Calculated properties

Experiment gives NaF (Fm-3m) a bulk modulus of 51.4 GPa (4.2 K), a shear modulus of 30.7 GPa and a Young's modulus of 76.99 GPa (NaCl structure, polycrystal, 298 K, Voigt-Reuss-Hill average of single-crystal constants, from single-crystal elastic constants). With DFT-HSE06, we obtain for rock-salt NaF a Heyd–Scuseria–Ernzerhof (HSE06) bulk modulus B of 50 GPa, a shear modulus (HSE06) of 33 GPa and a modulus of elasticity (HSE06) of 80 GPa.
With DFT-HSE06, we obtain for AlBeScC2 (P3m1) a Heyd–Scuseria–Ernzerhof (HSE06) bulk modulus B of 188 GPa, a shear modulus (HSE06) of 162 GPa and a modulus of elasticity (HSE06) of 377 GPa.
In experiments on VSmO4 (I41/a), the bulk modulus is 133 GPa (powder, high-pressure XRD in methanol-ethanol-water). With DFT-HSE06, we obtain for scheelite VSmO4 a Heyd–Scuseria–Ernzerhof (HSE06) bulk modulus B of 149 GPa, a shear modulus (HSE06) of 62 GPa and a modulus of elasticity (HSE06) of 163 GPa.
With DFT-HSE06, we obtain for WB2P4 (P63mc) a Heyd–Scuseria–Ernzerhof (HSE06) bulk modulus B of 171 GPa, a shear modulus (HSE06) of 139 GPa and a modulus of elasticity (HSE06) of 329 GPa.
Calculations on Al3CoO6 (R3) with DFT-HSE06 yield a Heyd–Scuseria–Ernzerhof (HSE06) bulk modulus B of 263 GPa, a shear modulus (HSE06) of 166 GPa and a modulus of elasticity (HSE06) of 412 GPa.